Crystal; Symmetry; System; experiment; Method; Result
Pt7CaBa2B2; C2/m, #12; -; -; r²SCAN; "cell length a 9.688 angstrom; length of lattice vector b 5.594 angstrom; cell parameter along the c axis 8.543 angstrom"
LaMg8Ca3; R3m, #160; -; -; GGA-PBEsol; "cell length a 6.157 angstrom; cell parameter along the c axis 30.22 angstrom"
Ga9Cu2Sc3; Immm, #71; Y at the Sc position (next to 12 Ga), 16.7% Y doping; -; r²SCAN; "cell length a 4.022 angstrom; length of lattice vector b 9.794 angstrom; cell parameter along the c axis 11.83 angstrom; mean distance between the dopant and its 12 nearest neighbours 3.105 angstrom; relative variation of the volume per atom 1.482 %"
Sc5SiSe4; I4/m; -; -; r²SCAN; "cell length a 8.668 angstrom; cell parameter along the c axis 5.451 angstrom; ρ_calc 4.612 g/cc; average distance from each atom to its closest neighbor 2.666 angstrom; smallest interatomic separation 2.605 angstrom"
Ni2Pt3Co3; Immm, #71; -; -; GGA-PBEsol; "cell length a 3.628 angstrom; length of lattice vector b 3.705 angstrom; cell parameter along the c axis 14.70 angstrom; ρ_calc 14.79 g/cc; average distance from each atom to its closest neighbor 2.547 angstrom; smallest interatomic separation 2.524 angstrom"
Cu5V; P2/m, #10; -; -; r²SCAN; "cell length a 3.730 angstrom; length of lattice vector b 3.645 angstrom; cell parameter along the c axis 5.686 angstrom; ρ_calc 8.382 g/cc; average distance from each atom to its closest neighbor 2.534 angstrom; mean interatomic distance between vanadium and its 12 nearest neighbouring atoms 2.597 angstrom"
Mg3MoO6; R3; Sb substituting for Mg (site 1 of 3), 1 in 21; -; r²SCAN; "cell length a 5.142 angstrom; cell parameter along the c axis 13.86 angstrom; mean distance between the dopant and its 6 nearest neighbours 2.006 angstrom; relative variation of the volume per atom 1.054 %"
Cs2SnBrI3; Immm; S substituting for I (6-fold site), 1 in 15; -; r²SCAN; "cell length a 5.798 angstrom; length of lattice vector b 5.950 angstrom; cell parameter along the c axis 19.37 angstrom; mean distance between the dopant and its 2 nearest neighbours 2.529 angstrom; relative variation of the volume per atom -4.337 %"
Sn3Rh6SrAs; P-6m2, #187; -; -; r²SCAN; "cell length a 7.498 angstrom; cell parameter along the c axis 4.007 angstrom"
NiRu3La2; R-3m, #166; -; -; r²SCAN; "cell length a 5.302 angstrom; cell parameter along the c axis 13.45 angstrom"
Ca11Sr; P4/mmm, #123; Ba at the Ca position (site 3 of 5), 1/22 substitution; -; r²SCAN; "cell length a 5.688 angstrom; cell parameter along the c axis 16.74 angstrom; mean distance between the dopant and its 12 nearest neighbours 4.038 angstrom; relative variation of the volume per atom 1.892 %"
WMoB4; Cm, #8; -; -; r²SCAN; "cell length a 5.223 angstrom; length of lattice vector b 3.013 angstrom; cell parameter along the c axis 7.189 angstrom; ρ_calc 9.775 g/cc; average distance from each atom to its closest neighbor 1.936 angstrom; mean interatomic distance between tungsten and its 10 nearest neighbouring atoms 2.341 angstrom"
Hf2PbBaO6; Amm2, #38; Sn at the Pb position, 1/4 substitution; -; HSE; "cell length a 8.302 angstrom; length of lattice vector b 5.896 angstrom; cell parameter along the c axis 5.920 angstrom; average distance from the dopant site to its nearest neighbor 2.262 angstrom; relative variation of the volume per atom 0.164 %"
SrTiO3; P21/m; -; SrTiO3 (cubic, Pm-3m): density 5.1 g/cm³ (298 K); HSE; "cell length a 5.814 angstrom; length of lattice vector b 3.845 angstrom; cell parameter along the c axis 7.882 angstrom; ρ_calc 3.717 g/cc; average distance from each atom to its closest neighbor 1.948 angstrom; angle between the a and c axes of the conventional cell 111.5 deg"
Ba5Sb4; P21/c; Ra substituting for Ba (site 1 of 3), 1 in 20; -; GGA-PBEsol; "cell length a 9.882 angstrom; length of lattice vector b 9.018 angstrom; cell parameter along the c axis 8.979 angstrom; mean distance between the dopant and its 6 nearest neighbours 3.626 angstrom; relative variation of the volume per atom 0.455 %"
Ta2Ba4O9; P6_3/m, #176; Bi at the Ba position (site 3 of 3), 1/8 substitution; -; r²SCAN; "cell length a 6.088 angstrom; cell parameter along the c axis 16.56 angstrom; mean distance between the dopant and its 6 nearest neighbours 2.675 angstrom; relative variation of the volume per atom -0.167 %"
Pb2Na2S3; P-1, #2; -; -; r²SCAN; "cell length a 4.305 angstrom; length of lattice vector b 7.098 angstrom; cell parameter along the c axis 7.342 angstrom"
In7GaAs8; Cm; Cd substituting for In (site 4 of 5), 7.14% Cd; -; r²SCAN; "cell length a 14.82 angstrom; length of lattice vector b 8.529 angstrom; cell parameter along the c axis 7.430 angstrom; mean distance between the dopant and its 4 nearest neighbours 2.618 angstrom; relative variation of the volume per atom -0.135 %"
CoNb; Pmma, #51; -; -; r²SCAN; "cell length a 4.344 angstrom; length of lattice vector b 2.730 angstrom; cell parameter along the c axis 4.693 angstrom; ρ_calc 9.060 g/cc; average distance from each atom to its closest neighbor 2.588 angstrom; mean interatomic distance between cobalt and its 12 nearest neighbouring atoms 2.693 angstrom"
CaSrRb2As2; P-4m2, #115; Si at the As position, 1/8 substitution; -; r²SCAN; "cell length a 5.305 angstrom; cell parameter along the c axis 8.034 angstrom; mean distance between the dopant and its 4 nearest neighbours 3.103 angstrom; relative variation of the volume per atom 0.876 %"
AuMgCa4; F-43m, #216; Li at the Mg position, 1/4 substitution; -; r²SCAN; "cell length a 14.65 angstrom; mean distance between the dopant and its 12 nearest neighbours 3.567 angstrom; relative variation of the volume per atom 0.246 %"
Cu2MgSiS3Se; Cm, #8; As at the S position (site 2 of 2), 1/12 substitution; -; r²SCAN; "cell length a 7.724 angstrom; length of lattice vector b 7.776 angstrom; cell parameter along the c axis 6.468 angstrom; mean distance between the dopant and its 4 nearest neighbours 2.381 angstrom; relative variation of the volume per atom 1.167 %"
ZnTe; P6_422, #181; Hg at the Zn position, 16.7% Hg doping; -; HSE; "cell length a 4.342 angstrom; cell parameter along the c axis 9.923 angstrom; mean distance between the dopant and its 4 nearest neighbours 2.993 angstrom; relative variation of the volume per atom 3.833 %"
Ti3AlB4; Pmmm; -; -; r²SCAN; "cell length a 3.030 angstrom; length of lattice vector b 3.291 angstrom; cell parameter along the c axis 8.227 angstrom"
SrHOI; C2/m, #12; Rb at the Sr position, 1/8 substitution; -; r²SCAN; "cell length a 12.48 angstrom; length of lattice vector b 4.337 angstrom; cell parameter along the c axis 7.764 angstrom; mean distance between the dopant and its 3 nearest neighbours 2.809 angstrom; relative variation of the volume per atom 3.624 %"
ZnNb2Hf2; I4/mmm, #139; -; -; r²SCAN; "cell length a 3.347 angstrom; cell parameter along the c axis 16.68 angstrom; ρ_calc 10.81 g/cc; average distance from each atom to its closest neighbor 2.853 angstrom; smallest interatomic separation 2.799 angstrom"
V4Ba3O13; C2/c, #15; -; a = 16.107, b = 8.949, c = 10.171 Å (powder XRD, on the paper's own axes); HSE; "cell length a 15.84 angstrom; length of lattice vector b 8.955 angstrom; cell parameter along the c axis 10.30 angstrom; angle between the a and c axes of the conventional cell 110.1 deg"
CuUSb; P6_3/mmc, #194; Zr at the U position, 1/12 substitution; -; GGA-PBEsol; "cell length a 4.851 angstrom; cell parameter along the c axis 5.598 angstrom; mean distance between the dopant and its 14 nearest neighbours 3.063 angstrom; relative variation of the volume per atom -0.708 %"
cubic BAs; -; Co at the B position, 1/27 substitution; -; r²SCAN; "cell length a 4.807 angstrom; mean distance between the dopant and its 4 nearest neighbours 2.216 angstrom; relative variation of the volume per atom 1.442 %"
monoclinic NbAlO4; C2/m, #12; Hf at the Al position, 25% Hf doping; -; r²SCAN; "cell length a 12.30 angstrom; length of lattice vector b 3.819 angstrom; cell parameter along the c axis 6.636 angstrom; mean distance between the dopant and its 6 nearest neighbours 2.065 angstrom; relative variation of the volume per atom 5.190 %"
Ag2In2SeTe3; C2; Si substituting for In, 1 in 8; -; r²SCAN; "cell length a 14.02 angstrom; length of lattice vector b 6.429 angstrom; cell parameter along the c axis 6.402 angstrom; mean distance between the dopant and its 4 nearest neighbours 2.599 angstrom; relative variation of the volume per atom -1.016 %"
Cu3K2RbAs2; R-3m, #166; Ge at the As position, 1/8 substitution; -; r²SCAN; "cell length a 5.812 angstrom; cell parameter along the c axis 20.70 angstrom; mean distance between the dopant and its 3 nearest neighbours 2.369 angstrom; relative variation of the volume per atom 0.790 %"